r2SCAN meta-GGA run on hafnium pentatelluride, sheet, +3% biaxial strain in its plane finished: energy relative to the unstrained cell = 17.59 meV/atom, mean in-plane stress, positive in tension = 1.929 N/m
PBE+D3(BJ) run on trigonal Zn2NI (P3m1, #156) (remark: doubtful: the gap is so narrow that the bands may be inverted) finished: hole mass (harmonic mean over directions) = 0.117 m_e
DFT (PBE) run on Mg6ZnS7 (R-3m), -2.25% biaxial strain in the (0001) plane finished: volume = 17 Å³ per atom
PBE+U run on tetragonal FeCo2Cs5O6 (I-42d, #122) finished: largest spin moment on one atom = 4.080 μB
revPBE run on platinum diselenide, sheet finished: mean electron effective mass = 0.34 electron masses
PET-OMat-S (machine-learned potential) run on In2GaAl2N5 (R3m) (remark: without LO-TO splitting) finished: highest zone-center phonon frequency = 776 cm⁻¹
HSE06@PBE run on monoclinic Ge2Si3 (C2/m, #12) finished: theoretical smallest direct gap = 1.363 eV
DFT (PBEsol) run on BaNi2P2O8 (R-3) finished: net magnetic moment = 0.0 μB per atom
PET-OMat-S (machine-learned potential) run on orthorhombic WTiO5 (Pmn21, #31), +1.2% shear strain between [100] and [001] finished: energy relative to the unstrained cell = 0.129 meV/atom, shear stress = 0.237 GPa
DFT (PBEsol) run on rhombohedral Ta3LaBa3O12 (R3m, #160) finished: volume = 14 Å³ per atom
MACE-MPA-0 (machine-learned potential) run on orthorhombic Ni2CoSi6 (Immm, #71), -1.6% biaxial strain in the (001) plane finished: volume = 13 Å³ per atom
DFT-LDA run on monoclinic CuRuTi2 (P21/m, #11) finished: theoretical band gap = 0.0 eV
DFT (PBEsol) run on monoclinic CoTi3Si4 (Pm, #6) finished: formation energy = -0.6 eV per atom
PET-OMAD-S (machine-learned potential) run on In2AlAs2Sb (Imm2), +2.25% shear strain between [010] and [001] finished: energy relative to the unstrained cell = 1.498 meV/atom, shear stress = 0.744 GPa
DFT (PBE) run on tetragonal aluminum tantalate (I-4m2, #119), -2% biaxial strain in the (001) plane finished: lowest optical phonon at the zone centre (negative if imaginary) = 182.9 cm⁻¹, mean electronic relative permittivity = 4.412, long-wavelength refractive index (mean over directions) = 2.100, birefringence (extraordinary less ordinary index) = 0.021
DFT (PBEsol) run on cubic PdRb2F6 (Fm-3m, #225), -3% biaxial strain in the (001) plane finished: volume = 17 Å³ per atom [observed: unstrained PdRb2F6 (Fm-3m): volume = 17.48 Å³/atom (diffraction)]
PET-MAD-S 1.6 (machine-learned potential) run on tetragonal GeGa2Te4 (I-4m2, #119) (remark: without LO-TO splitting) finished: highest zone-center phonon frequency = 203 cm⁻¹
rev-vdW-DF2 run on monoclinic iron oxychloride (P2/c, #13), -1% uniaxial strain along [100] finished: largest spin moment on one atom = 3.556 μB, energy relative to the unstrained cell = 0.589 meV/atom, uniaxial stress, positive in tension = -1.103 GPa
rSCAN run on InGa3Al3Sb7 (Cm) finished: hole mass (harmonic mean over directions) = 0.126 m_e
RPBE run on tetragonal Al2Ir (P4/mmm, #123), +1% uniaxial strain along [110] finished: lowest optical phonon at the zone centre (negative if imaginary) = 182.0 cm⁻¹
DFT (PBE) run on hexagonal Ga9Co2Sr (P6/mmm, #191) finished: net magnetic moment = 0.0 μB per atom
vdW-DF run on hexagonal InLa3 (P63/mmc, #194), -1.2% biaxial strain in the (10-10) plane finished: density of states within about 0.2 eV of the Fermi level = 1.518 states/eV per atom, energy relative to the unstrained cell = 1.101 meV/atom, mean in-plane stress, positive in tension = -0.586 GPa
rVV10 run on orthorhombic AlBP2 (Amm2, #38) finished: mean electron effective mass = 0.55 electron masses
DFT (PBE) run on TiSi (Cmmm), -0.8% uniaxial strain along [001] finished: volume = 15 Å³ per atom
EAM (force field) run on TaWMo (Fmm2), -3% biaxial strain in the (001) plane finished: energy relative to the unstrained cell = 44.20 meV/atom, mean in-plane stress, positive in tension = -15.21 GPa
DFT (PBEsol) run on rhombohedral CuAuI2 (R3m, #160) (remark: doubtful: the gap is so narrow that the bands may be inverted) finished: mean electron effective mass = 0.05 electron masses
MACE-MPA-0 (machine-learned potential) run on cubic RuSi2 (Fm-3m, #225) finished: volume = 15 Å³ per atom
DFT (PBE) run on MgCd2S2Se (P3m1), at 2 GPa finished: theoretical band gap = 1.1 eV
DFT (PBE) run on magnesium oxide finished: volume = 10 Å³ per atom [observed: volume = 9.34 Å³/atom (300 K, diffraction)]
DFT-LDA run on GeSe (P63/mmc) (remark: doubtful: it includes the strain energy of another functional's geometry) finished: formation energy = -0.1 eV per atom [observed: GeSe (Pnma): formation enthalpy = -50.3 kJ/mol (298.15 K, fluorine combustion calorimetry)]
DFT (PBE) run on TiCr3O6 (R3) finished: lattice constant a = 4.981 Å, lattice constant c = 13.94 Å, density = 4.988 g/cm³, mean distance to the nearest neighbour = 1.973 Å, shortest distance from O to its first shell of neighbours = 1.962 Å, longest distance from O to its first shell of neighbours = 2.083 Å
r2SCAN meta-GGA run on tetragonal BiMnLaO (P4/nmm, #129), at 4 GPa finished: net magnetic moment = 0.0 μB per atom